HSE06 gives rhombohedral perovskite AlLaO3 (+2% uniaxial strain along [11-20], other dimensions held) a calculated band gap of 5.09 eV. Measurements on unstrained AlLaO3 (R-3c) find a band gap of 5.6 eV (single crystal, optical measurement).
HSE06 gives Mg2LaTaO6 (R-3) a calculated band gap of 5.89 eV.
HSE06 predicts that InAgSeTe (I2_12_12_1) has a calculated band gap of 0.97 eV.
SCAN+rVV10 predicts that Al2O3 (R-3) has a calculated band gap of 6.89 eV. When Al2O3 (phase not stated) is measured, the band gap is 8.8 eV (direct).
HISS gives GeSi3 (P2/m) (-1.5% biaxial strain in the (010) plane) a calculated band gap of 0.85 eV.
HSE06 gives ZnCdS2 (I-42d) (on the lattice of MgZnS2) a calculated band gap of 2.82 eV.
LDA gives zircon VLuO4 (+2.4% biaxial strain in the (001) plane, other dimensions held) a calculated band gap of 2.92 eV. In experiments on unstrained VLuO4 (I41/amd), the band gap is 3.8 eV (single crystal).
DSH gives Bi3S3O2 (I4/mmm) (+1.6% biaxial strain in the (001) plane) a calculated band gap of 0.79 eV.